Compound & Symmetry & System & Method & Remark & Result & experimental value \\
\hline
α-quartz silica & - & - & SevenNet-0+D3(BJ) (machine-learned potential) & - & E$_{form}$ -2.87 eV atom⁻¹ & formation enthalpy -910.6 kJ/mol, or -3.146 eV/atom (298.15 K, CODATA key value) \\
MoWSi$_{2}$O$_{8}$ & Immm, No. 71 & - & PET-OMat-S (machine-learned potential) & - & atomic volume 10.0 Å3/atom & - \\
L11 NiCu & R-3m, No. 166 & (10-10) face, 4.3 Å thick & GGA-PBEsol & - & ⟨d$_{NN}$⟩ 2.367 Å; slab thickness between the outermost nuclei 3.323 Å; min. internuclear distance 2.338 Å & - \\
BaSrZrTiO$_{6}$ & F-43m, No. 216 & - & GGA-PBE & - & VRH shear modulus G 92.83 GPa; modulus of elasticity (Hill average) 233.0 GPa; ω$_{max}$(Γ) of the simulation cell 779.5 cm^-1; ν$_{H}$ 0.255; longitudinal wave velocity of the polycrystalline aggregate 7.109 km/s; speed of sound (shear waves, polycrystal) 4.077 km/s & - \\
Sc4InN5 & C2/m & (100) surface, 9.2 Å film & GGA-PBEsol & - & ⟨d$_{NN}$⟩ 2.070 Å; slab thickness between the outermost nuclei 7.897 Å; min. internuclear distance 1.995 Å & - \\
MoS$_{2}$ (molybdenum disulfide) & - & chlorine substitutional on sulfur in a sheet, 4.17% Cl doping & r²SCAN & - & theoretical widest band gap in the vicinity of the Fermi level 1.497 eV; theoretical HOMO-LUMO gap 0.000 eV & - \\
layered perovskite Sr$_{2}$VO$_{4}$ & - & - & r²SCAN & - & cell length a 3.793 Å; c-axis length 12.71 Å; theoretical density 5.271 g/cm³; ⟨d$_{NN}$⟩ 2.096 Å; min. internuclear distance 1.897 Å & a = 3.834, c = 12.587 Å (K2NiF4 type, 200 K, neutron powder diffraction) \\
Ga$_{3}$As$_{2}$Sb & Imm2, No. 44 & (010) face, 18.5 Å thick & GGA-PBEsol & - & specific surface energy 0.69 J/m² & - \\
YRu$_{3}$B$_{2}$ & P6/mmm, No. 191 & neutral yttrium-site vacancy, 36-atom supercell & GGA-PBEsol & - & mean radial shift ⟨Δr⟩ of the defect's first neighbours (negative if inward) -0.012 Å; greatest distance moved by any host atom 0.385 Å & - \\
InAl2GaAs3Sb & Cm & (010) surface, 10.4 Å film & r²SCAN & - & specific surface energy 0.66 J/m² & - \\
rutile VO2 & P42/mnm & (001) surface, 5.6 Å film & DFT-LDA & - & N(E) within ~0.2 eV of E$_{F}$ 0.506 states/eV per atom; near-E$_{F}$ spin polarization 80.02 %; highest spin magnetic moment among all atomic sites 1.193 μ_B & - \\
1T-titanium diselenide & - & freestanding sheet, 4-layer-thick film & DFT-LDA & - & N(E) within ~0.2 eV of E$_{F}$ 0.320 states/eV per atom & - \\
TaMoS$_{4}$ & Cm, No. 8 & freestanding sheet, 1 monolayer & revPBE & doubtful: it includes the strain energy of another functional's geometry & E$_{form}$ -0.90 eV atom⁻¹ & - \\
HfO$_{2}$ (hafnium oxide) & Pbca, No. 61 & neutral hafnium-site vacancy, 24-atom cell, O-rich growth conditions & SevenNet-0 (machine-learned potential) & - & ΔE$_{f}$ 4.75 eV & - \\
Pb$_{3}$Sn$_{3}$S$_{5}$Se & Cm, No. 8 & lithium substitutional on tin (next to 4 S and 2 Se), 11.1% Li doping & r²SCAN & - & theoretical widest band gap in the vicinity of the Fermi level 0.333 eV; theoretical HOMO-LUMO gap 0.000 eV & - \\
Sn3S5Se & P3m1 & As substituting for Se, 1 in 4 & PBE+D3(BJ) & - & theoretical widest band gap in the vicinity of the Fermi level 0.297 eV; theoretical HOMO-LUMO gap 0.000 eV & - \\
ordered Sn$_{0.75}$Ge$_{0.25}$O$_{2}$ & C2/m, No. 12 & neutral oxygen-site vacancy (site 1 of 3), 36-atom supercell & GGA-PBE & - & mean radial shift ⟨Δr⟩ of the defect's first neighbours (negative if inward) 0.028 Å; greatest distance moved by any host atom 0.333 Å & - \\
HfGe$_{2}$ (hafnium digermanide) & - & thin film exposing the (001) face, slab thickness of about 9 Å & DFT-LDA & - & work function 4.47 eV & - \\
ordered Si$_{1.5}$Ge$_{0.5}$C & P2$_{1}$, No. 4 & arsenic substitutional on germanium, 1 in every 4 substituted & r²SCAN & - & N(E) within ~0.4 eV of E$_{F}$ 0.169 states/eV per atom & - \\
HfSi3O8 & P2/m & N substituting for O (site 2 of 4), 6.25% N & GGA-PBE & - & cell length a 4.385 Å; lattice parameter b 2.850 Å; c-axis length 8.954 Å; doped-site bond distance d$_{avg}$, averaged over the 3 nearest neighbours 1.984 Å; relative change in volume per atom 0.588 % & - \\
Ga$_{5}$AlN$_{6}$ & P31m, No. 157 & neutral gallium-site vacancy (site 1 of 2), 36-atom supercell, referenced to the pure elements & MACE-MPA-0 (machine-learned potential) & - & ΔE$_{f}$ 6.26 eV & - \\
B$_{2}$Te$_{5}$ & I4/m, No. 87 & (100) face, 16.0 Å thick & GGA-PBEsol & - & conduction band minimum below the vacuum level 4.42 eV & - \\
In$_{4}$Al$_{2}$As$_{3}$Sb$_{3}$ & P3m1, No. 156 & neutral indium-site vacancy (site 3 of 4), 36-atom supercell & GGA-PBE & - & theoretical HOMO-LUMO gap 0.000 eV & - \\
InAlPSb & P3m1, No. 156 & neutral phosphorus on the aluminum site, 36-atom supercell & r²SCAN & - & mean radial shift ⟨Δr⟩ of the defect's first neighbours (negative if inward) 0.010 Å; greatest distance moved by any host atom 0.052 Å & - \\
Cu3Au-type Ni$_{3}$Pt & - & neutral carbon interstitial, 32-atom cell, Pt-rich growth conditions & PET-OMat-S (machine-learned potential) & - & ΔE$_{f}$ 0.46 eV & - \\
LiInAg6O4 & R-3m & - & GGA-PBE & - & E$_{form}$ -0.34 eV atom⁻¹ & - \\
ordered Sn$_{0.25}$Si$_{0.75}$ & P3m1, No. 156 & neutral tin-site vacancy, 36-atom supercell & HSE & - & highest spin magnetic moment among all atomic sites 0.000 μ_B & - \\
MoTe$_{2}$ (molybdenum ditelluride) & - & arsenic substitutional on tellurium in a sheet, 12.5% As doping & GGA-PBEsol & doubtful & work function 4.80 eV & - \\
rock-salt silver chloride & - & (001) face, 11.2 Å thick & r²SCAN & doubtful: it includes the strain energy of another functional's geometry & specific surface energy 0.24 J/m² & - \\
monoclinic zinc tungstate & - & (001) face, 10.0 Å thick & HSE & - & theoretical electronic band gap 4.70 eV & - \\
ordered CoGe$_{0.5}$Si$_{0.5}$ & P2$_{1}$, No. 4 & (100) face, 9.1 Å thick & GGA-PBE & - & specific surface energy 1.44 J/m² & - \\
TiRu$_{2}$Al & P4/mmm, No. 123 & silver substitutional on ruthenium, 6.25% Ag doping & r²SCAN & doubtful & N(E) within ~0.4 eV of E$_{F}$ 0.360 states/eV per atom & - \\